First-principles data

BCT-zinc(II) oxide, uniaxially strained by +1% along [001] by DFT-PBE => mean transverse strain ε_trans -0.440 %
monoclinic AgPd2FeO4 (C2/m, monoclinic), (001) in-plane biaxial strain of -3%, no out-of-plane cell relaxation by DFT-PBEsol => mean nearest-neighbour (NN) spacing 1.900 Å, minimum first-shell coordination distance d_min of Fe 1.853 Å, longest Fe–neighbour distance in the first coordination sphere 1.858 Å
rhombohedral AgCu3O2 (R-3m, rhombohedral) by AM05 => mean atomic volume 13.8 A^3/atom
orthorhombic W3MoSe8 (Pmm2, orthorhombic), external pressure of 1.5 GPa by PBE+D3(BJ) => longest Se–neighbour distance in the first coordination sphere 2.531 Å, ΔV/V -2.625 %
trigonal CdZn3S4 (P3m1, trigonal), +1% biaxial strain parallel to (0001) by DFT-PBEsol => length of lattice vector a 3.893 Å, unit cell dimension c 12.65 Å, density 4.369 g/cc, mean nearest-neighbour (NN) spacing 2.344 Å, minimum first-shell coordination distance d_min of Cd 2.470 Å, longest Cd–neighbour distance in the first coordination sphere 2.507 Å
tetragonal Na3VO4 (trisodium vanadate) (I-42m, tetragonal) by DFT-PBEsol => mean atomic volume 14.8 A^3/atom
monoclinic Ga6AlN2As5 (Cm, monoclinic) by DFT-PBE => average of the 4 shortest interatomic distances from the N site 2.096 Å
L21 Ni2MnIn by DFT-r2SCAN => lowest optical phonon frequency at Γ (imaginary shown as negative) 161.9 cm⁻¹
ZnSnBr6, nanosheet, biaxial strain ε∥ = +1% by PET-OMAD-S (machine-learned potential) => strain-induced change in total energy 0.855 meV/atom, avg. in-plane σ2D (tension > 0) 0.286 N/m
WMoO6 (P4mm), +2% biaxial strain in the (001) plane by DFT-PBEsol (remark: doubtful) => mean nearest-neighbour (NN) spacing 1.825 Å, minimum first-shell coordination distance d_min of Mo 1.708 Å
tetragonal Sr3HfTi2O9 (P4/mmm, tetragonal), uniaxially strained by +1.2% along [001] by SevenNet-0 (machine-learned potential) => strain-induced change in total energy 1.495 meV/atom, axial stress under uniaxial loading (tensile positive) 3.051 GPa
tetragonal SrAl4 (I4/mmm, tetragonal) by DFT-PBEsol => mean atomic volume 21.8 A^3/atom
orthorhombic Ta3NbC4 (Cmmm, orthorhombic) by PET-MAD-S 1.6 (machine-learned potential) (remark: without LO-TO splitting) => highest optical phonon frequency at Γ 633 cm⁻¹
spinel germanium(IV) nitride, uniaxially strained by +3% along [001] by DFT-PBEsol => mean atomic volume 10.1 A^3/atom
orthorhombic SrY2CoO5 (Immm, orthorhombic) by DFT-PBEsol => polycrystalline transverse sound velocity 3.260 km/s, θD from the mean sound velocity 464.3 K
orthorhombic Pb2SnSe3 (Pmmm, orthorhombic), external pressure of 4.5 GPa by DFT-PBEsol => N(E) within ~0.4 eV of EF 0.405 states/eV per atom
eta-Fe5Si3 by DFT-PBE => magnetization M 0.95 Bohr magnetons per atom; vs experimental value: saturation moment per atom 0.606 μB (D8_8 (Mn5Si3 type), 0 K)
RbKPb2Cl6 (P4/mmm) by DFT (LDA) => ΔHf -1.55 eV/atom
W2MoS5Se, nanosheet, uniaxial ε = +0.5% along the shortest lattice translation by HSE06@PBE => calculated direct gap Eg,dir 2.262 eV
monoclinic Al3PAsSb (Cm, monoclinic) by MS2 => mean atomic volume 24.0 A^3/atom
hexagonal Ti (titanium) (P6/mmm, hexagonal), +0.8% biaxial strain parallel to (11-20) by DFT (LDA) => mean atomic volume 16.0 A^3/atom; vs experimental value: unstrained Ti (P63/mmc): volume 17.66 Å³/atom (diffraction)
tetragonal Mn3Co3Pt2 (P4mm, tetragonal), -2% biaxial strain parallel to (001) by DFT-PBE (remark: not the ground state) => mean atomic volume 13.1 A^3/atom
lonsdaleite (carbon) by DFT (LDA) => mean atomic volume 5.6 A^3/atom; vs experimental value: volume 5.66 Å³/atom (diffraction)
orthorhombic SnSiO4 (Cmmm, orthorhombic), ordering with Pm symmetry, 67% of pairs unlike by rigid-ion Morse (force field) => configurational energy (Pmn21 ordering taken as zero) -8.444 meV/atom